zinc-blende Si0.5Ge0.5 (F-43m) by GFN1-xTB (tight binding) -> atomic volume 23.1 A^3/atom
beta-Si3N4 (P63/m), -1% uniaxial strain along [1-100] by GFN1-xTB (tight binding) -> calculated VBM–CBM gap 4.93 eV [expt.: unstrained Si3N4 (amorphous): band gap = 5.0 eV (stoichiometric)]
trigonal Co6Mn3SbZn2 (P-3m1) by PBE -> mass per unit volume 8.753 g/cm^3, mean NN distance 2.455 Å, a-axis lattice constant 4.098 Å, unit-cell edge length c 10.06 Å, average distance from the Zn site to its 8 nearest neighbors 2.501 Å
rhombohedral octalithium stannate (R-3), +2% equibiaxial strain in (10-10), other strain components zero by PET-OMat-S (machine-learned potential) -> strain energy per atom 4.780 meV/atom, mean in-plane normal stress in the tension-positive convention 4.053 GPa
cubic ordered Mg0.5Zn0.5Sc2O4 (F-43m), uniaxial [001] strain of +2.4%, laterally clamped by r2SCAN -> mean NN distance 2.069 Å, smallest first-neighbour distance of scandium 2.119 Å, longest Sc bond length in the first coordination shell 2.148 Å
Bi2MnSe4, sheet by PBE -> mean NN distance 2.808 Å, vertical distance between the top and bottom atoms 10.13 Å, a-axis lattice constant 4.091 Å, average distance from the Se site to its 3 nearest neighbors 2.801 Å
monoclinic ordered GaTe0.25Se0.375S0.375 (Cm) by PBEsol+D3(BJ) (remark: doubtful: it includes the strain energy of another functional's geometry) -> formation energy per atom -0.50 eV per atom
hexagonal iron(II) sulfide (P63/mmc) by revTPSS -> atomic volume 12.0 A^3/atom [expt.: FeS (P-62c): volume = 15.10 Å³/atom (diffraction)]
InAlO3 (Cm), -2.25% uniaxial strain along [001], other dimensions held by PW91 (remark: doubtful) -> directionally averaged hole effective mass (harmonic mean) 5.438 m_0
tetragonal Al2LaLuO6 (I-42m) by PBE -> directionally averaged hole effective mass (harmonic mean) 1.035 m_0
SnSi4C2Ge3 (Cm), -2% biaxial strain in the (001) plane by r2SCAN -> atomic volume 17.0 A^3/atom
rhombohedral Co3FeMnPt3 (R-3m), at the lattice parameters of MnFeCo3Ni3 by PBE -> magnetic moment per atom 1.09 μ_B/atom
tetragonal AlAs2Ga2Sb (I-4m2), +1% equibiaxial strain in (001), other strain components zero by PBE (remark: without LO-TO splitting) -> top zone-centre optical mode 337 1/cm
cubic Au2Pb (Fd-3m) by r2SCAN -> lowest Γ-point phonon frequency excluding acoustic modes (imaginary reported as negative) -25.00 1/cm
Pt3PdGeSi3 (Pm), +1.6% biaxial strain in the (001) plane, other dimensions held by PBE -> mean density of states in a window of roughly ±0.2 eV centred on EF 0.267 states/eV per atom, strain energy per atom 8.283 meV/atom, mean in-plane normal stress in the tension-positive convention 5.079 GPa
rhombohedral Mo4TaTiW2 (R-3m) by PBEsol -> mean density of states in a window of roughly ±0.2 eV centred on EF 0.612 states/eV per atom
CdGePAs (R3m), -1% uniaxial strain along [0001] by PET-OMAD-S (machine-learned potential) -> atomic volume 24.0 A^3/atom
orthorhombic ordered Hf0.5Ti0.5Si (Pmmn) by PBE -> formation energy per atom -0.50 eV per atom
TiSnS4, sheet, +1.2% biaxial strain in its plane by PBE -> VBM depth below vacuum 6.49 eV
α-titanium aluminum carbide 312 by r2SCAN -> formation energy per atom -0.93 eV per atom
tetragonal BiMg2N4Sb (I-4m2) by PET-OMat-S (machine-learned potential) -> elastic stiffness constant C11 244.5 GPa, elastic stiffness constant C12 127.1 GPa, elastic stiffness constant C13 89.84 GPa, elastic stiffness constant C33 200.9 GPa, elastic stiffness constant C44 -20.47 GPa
orthorhombic CrTe3Zn2 (Imm2) by PBE -> atomic volume 29.9 A^3/atom
monoclinic SSeZr (P2/m) by PBE+D3(BJ) -> formation energy per atom -1.50 eV per atom
La2CdGe (Amm2) by RPBE -> atomic volume 30.8 A^3/atom
Hf2NiCu (Amm2) by PET-OMat-S (machine-learned potential) -> atomic volume 16.6 A^3/atom
tetragonal AuBr6Cs2P (P4/mmm), at the lattice parameters of Cs2AuPI6 by r2SCAN+D3(BJ) (remark: doubtful: the k-mesh, or the interpolation on it, may be too coarse) -> mean density of states in a window of roughly ±0.2 eV centred on EF 0.169 states/eV per atom
monoclinic ordered Cd0.75Zn0.25Se (Cm), +2% isotropic strain within the (010) plane by SevenNet-0 (machine-learned potential) -> atomic volume 28.9 A^3/atom
triclinic Ag2AsO6V (P-1) by PBE+U -> a-axis lattice constant 6.503 Å, lattice parameter b 6.523 Å, unit-cell edge length c 7.383 Å
rhombohedral As6GaIn6P (R3m) by revTPSS -> calculated VBM–CBM gap 0.00 eV
BaCaHf2O6 (Amm2) by vdW-DF-cx -> atomic volume 14.1 A^3/atom
orthorhombic Ge3Hf3Ni2Ru (Amm2) by PBE -> maximum site-projected spin moment 0.000 μB
monoclinic CoHf6Ni3Si6 (Cm), +1.5% equibiaxial strain in (001), other strain components zero by PBEsol (remark: doubtful) -> strain energy per atom 8.350 meV/atom